Simulation summary

[DFT (LDA)] CaSnBr4 (C2/m) (remark: without LO-TO splitting): highest optical phonon frequency at Γ = 225 1/cm
[PET-OMAD-S (machine-learned potential)] SiGe (P3m1) (remark: without LO-TO splitting): highest optical phonon frequency at Γ = 402 1/cm; vs experiment: Si0.5Ge0.5 (diamond-type random alloy, Fd-3m): highest zone-centre phonon = 490 cm⁻¹ (film, 300 K, Raman scattering)
[DFT-HSE06] trigonal CdTiSeO6 (P312) (remark: without LO-TO splitting): highest optical phonon frequency at Γ = 725 1/cm
[DFT-PBEsol] Ag2ThAu2Se4 (C2/m) (remark: without LO-TO splitting): highest optical phonon frequency at Γ = 182 1/cm
[SG4] gamma''-NbNi3, uniaxial strain ε = +1% along [110] (remark: without LO-TO splitting): highest optical phonon frequency at Γ = 251 1/cm
[DFT-r2SCAN] tetragonal YFe2GeSi (I4mm), under biaxial strain of -0.75% in the (001) plane (remark: doubtful: it relaxed to a cell whose proportions differ from the given one's by over 8%; without LO-TO splitting): highest optical phonon frequency at Γ = 377 1/cm
[DFT-r2SCAN] rhombohedral Cu3VSSe3 (R3m) (remark: without LO-TO splitting): highest optical phonon frequency at Γ = 429 1/cm
[DFT-PBEsol] trigonal Na6OS2 (P-3m1) (remark: without LO-TO splitting): highest optical phonon frequency at Γ = 398 1/cm